Simulation summary

Measurements on ZnWO4 (P2/c) find a volume of 11.07 Å³/atom (293 K, diffraction). With r2SCAN meta-GGA, we obtain for the zinc tungsten oxide ZnWO4 (I4_1/a) a V/N of 11.2 Å³ per atom.
Calculations on NiAgAl2 (Fm-3m) with DFT (PBEsol) yield a V/N of 13.7 Å³ per atom.